Simulation summary

Crystal  Symmetry  Case  experiment  Method  Result
TiPtAu  P4/nmm, No. 129  -  -  r2SCAN meta-GGA  lattice parameter along the a axis 3.373 Å; c-axis length 8.534 Å; ρ_calc 15.05 g/cc; mean NN distance 2.695 Å
Ta3Mo2  R-3m, No. 166  -  -  r2SCAN meta-GGA  lattice parameter along the a axis 4.524 Å; c-axis length 14.33 Å; ρ_calc 14.41 g/cc; mean NN distance 2.748 Å
B19 TiPt  Pmma, No. 51  -  a = 4.55 Å (powder, X-ray diffraction, on the paper's own axes)  r2SCAN meta-GGA  lattice parameter along the a axis 4.603 Å; b 2.758 Å; c-axis length 4.855 Å; ρ_calc 13.09 g/cc; mean NN distance 2.739 Å
AlBN2  R3m  -  -  r2SCAN meta-GGA  lattice parameter along the a axis 2.853 Å; c-axis length 13.97 Å; ρ_calc 3.330 g/cc; mean NN distance 1.643 Å; smallest first-neighbour distance of aluminum 1.801 Å; distance from aluminum to the furthest atom in its first coordination sphere 1.872 Å
NaLi2P  R3m, No. 160  -  -  r2SCAN meta-GGA  lattice parameter along the a axis 4.259 Å; c-axis length 14.72 Å; ρ_calc 1.462 g/cc; mean NN distance 2.540 Å
Ga4BAs5  I-4m2, No. 119  -  -  HSE06 hybrid DFT  lattice parameter along the a axis 3.868 Å; c-axis length 27.93 Å; ρ_calc 5.281 g/cc; mean NN distance 2.367 Å; smallest first-neighbour distance of boron 2.231 Å; distance from boron to the furthest atom in its first coordination sphere 2.231 Å
Al2In2PAsSb2  Cm  -  -  HSE06 hybrid DFT  lattice parameter along the a axis 14.28 Å; b 4.278 Å; c-axis length 7.431 Å; ρ_calc 4.703 g/cc; mean NN distance 2.541 Å; β angle of the conventional unit cell 99.95 °
Ba2ZrTiO6  Fm-3m, No. 225  +1.5% [111] uniaxial strain  -  r2SCAN meta-GGA  lattice parameter along the a axis 8.212 Å; ρ_calc 6.114 g/cc; mean NN distance 2.184 Å; smallest first-neighbour distance of zirconium 2.113 Å; distance from zirconium to the furthest atom in its first coordination sphere 2.113 Å; mean lateral strain ε_lat -0.356 %
Fr4SeS5  Cm  -  -  r2SCAN meta-GGA  lattice parameter along the a axis 11.46 Å; b 7.838 Å; c-axis length 8.342 Å; ρ_calc 5.017 g/cc; mean NN distance 2.723 Å; β angle of the conventional unit cell 90.61 °
RbCdClBr2  P21/m, No. 11  (001) in-plane biaxial strain of +1.5%  -  r2SCAN meta-GGA  lattice parameter along the a axis 8.803 Å; b 4.329 Å; c-axis length 8.865 Å; ρ_calc 3.940 g/cc; mean NN distance 2.751 Å; smallest first-neighbour distance of bromine 2.754 Å
BaCN2  R-3m, No. 166  -  BaCN2 (orthorhombic, Pn21a or Pnma): density 3.11 g/cm³ (single crystal, X-ray density, X-ray diffraction)  HSE06 hybrid DFT  lattice parameter along the a axis 4.297 Å; c-axis length 15.32 Å; ρ_calc 3.606 g/cc; mean NN distance 1.625 Å; smallest first-neighbour distance of carbon 1.230 Å; distance from carbon to the furthest atom in its first coordination sphere 1.230 Å
Sc2Co3Ga  R-3m, No. 166  -0.5% [1-100] uniaxial strain  -  r2SCAN meta-GGA  lattice parameter along the a axis 4.988 Å; c-axis length 11.52 Å; ρ_calc 6.734 g/cc; mean NN distance 2.533 Å; smallest first-neighbour distance of gallium 2.401 Å; distance from gallium to the furthest atom in its first coordination sphere 2.401 Å
Pt2Mo-type VNi2  Immm, No. 71  (001) in-plane biaxial strain of -1.6%  VNi2 (Immm): a = 2.559, b = 3.549, c = 7.641 Å (diffraction, on the paper's own axes)  r2SCAN meta-GGA  lattice parameter along the a axis 2.463 Å; b 3.475 Å; c-axis length 7.629 Å; ρ_calc 8.565 g/cc; mean NN distance 2.463 Å; smallest first-neighbour distance of nickel 2.463 Å
YCuS2  P3m1, No. 156  -  -  HSE06 hybrid DFT  lattice parameter along the a axis 3.928 Å; c-axis length 6.159 Å; ρ_calc 4.369 g/cc; mean NN distance 2.421 Å
YRh4CuGa2  P4/mmm, No. 123  -  -  r2SCAN meta-GGA  lattice parameter along the a axis 4.344 Å; c-axis length 6.231 Å; ρ_calc 9.936 g/cc; mean NN distance 2.634 Å
CdSnZn2Te4  I-4, No. 82  -0.75% [001] uniaxial strain  -  HSE06 hybrid DFT  lattice parameter along the a axis 6.603 Å; c-axis length 12.61 Å; ρ_calc 5.272 g/cc; mean NN distance 2.746 Å; smallest first-neighbour distance of tin 3.081 Å; distance from tin to the furthest atom in its first coordination sphere 3.081 Å